Computed values

We ran PBEsol on HfZr$_2$N$_4$ [#8] and found that its Hill-averaged shear modulus G$_H$ is 119.2 GPa, its VRH-averaged elastic modulus E is 298.3 GPa, its ω$_{max}$(Γ) of the simulation cell is 734.1 1/cm, its Hf$_3$N$_4$–Zr$_3$N$_4$ mixing energy (C2/m endmembers as reference) is 2.030 meV atom⁻¹, its Voigt-Reuss-Hill Poisson ratio ν$_{VRH}$ is 0.251 and its polycrystalline longitudinal elastic wave velocity v$_l$ is 6.918 km/s.
We ran MACE-MPA-0 (machine-learned potential) on Pb$_2$AlTaO$_6$ [#148] and found that its Hill-averaged shear modulus G$_H$ is 80.37 GPa, its VRH-averaged elastic modulus E is 207.7 GPa, its elastic tensor component C$_{11}$ is 285.9 GPa, its elastic tensor component C$_{12}$ is 113.5 GPa, its elastic tensor component C$_{13}$ is 99.42 GPa and its elastic tensor component C$_{33}$ is 299.8 GPa.
We ran PET-OMAD-S (machine-learned potential) on ScPd$_2$In$_2$ [#164] and found that its Hill-averaged shear modulus G$_H$ is 42.14 GPa, its VRH-averaged elastic modulus E is 111.2 GPa, its elastic tensor component C$_{11}$ is 151.3 GPa, its elastic tensor component C$_{12}$ is 76.75 GPa, its elastic tensor component C$_{13}$ is 64.58 GPa and its elastic tensor component C$_{33}$ is 221.8 GPa.
We ran SevenNet-l3i5 (machine-learned potential) on Si$_9$C [#160] and found that its Hill-averaged shear modulus G$_H$ is 46.45 GPa, its VRH-averaged elastic modulus E is 119.6 GPa, its elastic tensor component C$_{11}$ is 140.8 GPa, its elastic tensor component C$_{12}$ is 55.55 GPa, its elastic tensor component C$_{13}$ is 64.48 GPa and its elastic tensor component C$_{33}$ is 207.7 GPa.
We ran PBEsol on silver indium sulfide [#156] and found that its Hill-averaged shear modulus G$_H$ is 17.91 GPa, its VRH-averaged elastic modulus E is 49.76 GPa, its elastic tensor component C$_{11}$ is 98.98 GPa, its elastic tensor component C$_{12}$ is 54.48 GPa and its elastic tensor component C$_{13}$ is 57.79 GPa.
We ran PET-OMAD-S (machine-learned potential) on rock-salt rubidium iodide and found that its Hill-averaged shear modulus G$_H$ is 4.97 GPa, its VRH-averaged elastic modulus E is 12.95 GPa, its elastic tensor component C$_{11}$ is 25.89 GPa, its elastic tensor component C$_{12}$ is 3.56 GPa, its elastic tensor component C$_{44}$ is 2.68 GPa and its Voigt-Reuss-Hill Poisson ratio ν$_{VRH}$ is 0.304. As measured, it has a shear modulus of 5.03 GPa, a Young's modulus of 13.04 GPa (NaCl structure, polycrystal, 298 K, Voigt-Reuss-Hill average of single-crystal constants, from single-crystal elastic constants), a C11 of 25.73 GPa (NaCl type, single crystal, 298 K, adiabatic), a C12 of 3.7 GPa (295 K), a C44 of 2.9 GPa (rock-salt, single crystal, 300 K) and a Poisson's ratio of 0.303 (rock salt, 298 K, Hill average of measured single-crystal constants, ultrasonic pulse).
We ran MACE-MPA-0 (machine-learned potential) on MgCd$_2$ZnSe$_4$ [#8] and found that its Hill-averaged shear modulus G$_H$ is 16.37 GPa, its VRH-averaged elastic modulus E is 43.72 GPa, its ω$_{max}$(Γ) of the simulation cell is 260.9 1/cm, its Cd$_3$ZnSe$_4$–Mg$_3$ZnSe$_4$ mixing energy (Cm endmembers as reference) is 7.172 meV atom⁻¹, its Voigt-Reuss-Hill Poisson ratio ν$_{VRH}$ is 0.335 and its polycrystalline longitudinal elastic wave velocity v$_l$ is 3.746 km/s.
We ran PET-OMAD-S (machine-learned potential) on SrAg$_2$GaIn [#44] (remark: doubtful: it relaxed to a cell whose proportions differ from the given one's by over 8%) and found that its Hill-averaged shear modulus G$_H$ is 16.45 GPa, its VRH-averaged elastic modulus E is 44.88 GPa, its Voigt-Reuss-Hill Poisson ratio ν$_{VRH}$ is 0.364, its polycrystalline longitudinal elastic wave velocity v$_l$ is 3.285 km/s, its shear sound speed (polycrystalline) is 1.518 km/s and its Debye temperature from elastic constants is 179.8 K.
When RbKNaAs [#216] is calculated with LDA, the Hill-averaged shear modulus G$_H$ is 9.48 GPa, the VRH-averaged elastic modulus E is 24.98 GPa, the elastic tensor component C$_{11}$ is 36.46 GPa, the elastic tensor component C$_{12}$ is 15.86 GPa and the elastic tensor component C$_{44}$ is 8.98 GPa.
We ran MACE-MPA-0 (machine-learned potential) on BaCu$_2$SiS$_4$ [#121] and found that its Hill-averaged shear modulus G$_H$ is 10.91 GPa, its VRH-averaged elastic modulus E is 30.67 GPa, its elastic tensor component C$_{11}$ is 74.60 GPa, its elastic tensor component C$_{12}$ is 72.26 GPa, its elastic tensor component C$_{13}$ is 43.38 GPa and its elastic tensor component C$_{33}$ is 52.68 GPa.
We ran PBEsol on Ti$_2$V$_2$N$_3$ [#12] and found that its Hill-averaged shear modulus G$_H$ is 136.7 GPa, its VRH-averaged elastic modulus E is 344.0 GPa, its Voigt-Reuss-Hill Poisson ratio ν$_{VRH}$ is 0.259, its polycrystalline longitudinal elastic wave velocity v$_l$ is 8.580 km/s, its shear sound speed (polycrystalline) is 4.896 km/s and its Debye temperature from elastic constants is 752.6 K.
When Be$_2$Mg$_3$Se$_5$ [#160] is calculated with MACE-MPA-0 (machine-learned potential), the Hill-averaged shear modulus G$_H$ is 21.89 GPa, the VRH-averaged elastic modulus E is 58.23 GPa, the elastic tensor component C$_{11}$ is 89.45 GPa, the elastic tensor component C$_{12}$ is 39.91 GPa, the elastic tensor component C$_{13}$ is 34.54 GPa and the elastic tensor component C$_{33}$ is 120.4 GPa.